First-principles data

r²SCAN+D4 predicts that ScGeTe4 [Cmc21, No. 36] has a volume per atom of 30.1 Å^3/atom.
Experiment gives Zr2Si (I4/mcm) a volume of 19.29 Å³/atom (diffraction). DFT-PBEsol predicts that Zr2Si (dizirconium silicide) [I4/mcm, No. 140] has a volume per atom of 18.9 Å^3/atom.
Experiment gives Ag (P63/mmc) a volume of 18.04 Å³/atom (diffraction). DFT-r2SCAN gives 4H-elemental silver a volume per atom of 17.3 Å^3/atom.
DFT-HSE06 gives Bi14WO24 [P1] a volume per atom of 17.5 Å^3/atom.
DFT-r2SCAN predicts that W5N6 [P63/mcm] has a volume per atom of 10.5 Å^3/atom.
DFT-HSE06 predicts that Y2CTe [P63/mmc, No. 194] has a volume per atom of 22.2 Å^3/atom.
DFT-r2SCAN predicts that RbAlP [P63/mmc] has a volume per atom of 31.4 Å^3/atom.
DFT-PBEsol gives La4ZrN5 [I4, No. 79] a volume per atom of 16.7 Å^3/atom.
When Tb3Ni13B2 (P6/mmm) is measured, the volume is 12.86 Å³/atom (diffraction). r²SCAN+rVV10 predicts that Tb3Ni13B2 [P6/mmm, No. 191] has a volume per atom of 12.4 Å^3/atom.
r²SCAN+rVV10 predicts that Cu2ZnSiSe3S [P1, No. 1] has a volume per atom of 20.0 Å^3/atom.
r²SCAN+rVV10 predicts that HgZnSe2 [P-4m2, No. 115] has a volume per atom of 25.5 Å^3/atom.
r²SCAN+U predicts that Sr2FePdO6 [P21/c] has a volume per atom of 12.0 Å^3/atom.
DFT-r2SCAN predicts that Ba2NiRuO6 [P-3m1] has a volume per atom of 13.1 Å^3/atom.
Experiment gives Na3InS3 (C2/c) a volume of 25.03 Å³/atom (diffraction). DFT-r2SCAN predicts that Na3InS3 [C2/c, No. 15] has a volume per atom of 25.1 Å^3/atom.
r²SCAN+rVV10 gives chalcopyrite-ordered Ga2SbAs a volume per atom of 25.3 Å^3/atom.
DFT-HSE06 gives MgTiN2 [I41/amd, No. 141] a volume per atom of 9.6 Å^3/atom.
r²SCAN+rVV10 gives Sb2SeBr [R-3m, No. 166] a volume per atom of 31.2 Å^3/atom.
DFT-r2SCAN predicts that Mn2Fe3Al4 [P1] has a volume per atom of 13.2 Å^3/atom.
DFT-r2SCAN gives NaMgAu [Pnma] a volume per atom of 22.3 Å^3/atom.
DFT-r2SCAN predicts that K3Ca(BO3)2 [P-3m1, No. 164] has a volume per atom of 15.4 Å^3/atom.
DFT-r2SCAN gives Ho3Pd2Ga9 [Immm, No. 71] a volume per atom of 17.8 Å^3/atom.
When K4Na2TeO6 (P21/c) is measured, the volume is 15.38 Å³/atom (diffraction). r²SCAN+rVV10 predicts that K4Na2TeO6 [P21/c, No. 14] has a volume per atom of 15.1 Å^3/atom.
DFT-r2SCAN predicts that Co4InO8 [F-43m, No. 216] has a volume per atom of 10.4 Å^3/atom.
DFT-PBEsol gives Ti2CdC [P63/mmc] a volume per atom of 14.5 Å^3/atom.
DFT-r2SCAN predicts that ZnSiAsP [Cc, No. 9] has a volume per atom of 20.1 Å^3/atom.
r²SCAN+rVV10 gives Hf2Sn [Pnma, No. 62] a volume per atom of 21.3 Å^3/atom.
r²SCAN+rVV10 predicts that α-Y2TiO5 has a volume per atom of 13.3 Å^3/atom.
DFT-r2SCAN gives HgPd4Te3 [Imm2, No. 44] a volume per atom of 21.2 Å^3/atom.
HSE06+D3 predicts that Pb2Sb2S5 [Pnma] has a volume per atom of 23.7 Å^3/atom.
DFT-PBEsol predicts that half-Heusler FeTiTe has a volume per atom of 16.3 Å^3/atom.
DFT-r2SCAN predicts that SmCu2Si2 [I4/mmm, No. 139] has a volume per atom of 16.0 Å^3/atom.
DFT-r2SCAN predicts that ilmenite-type zinc metatitanate [R-3, No. 148] has a volume per atom of 10.3 Å^3/atom.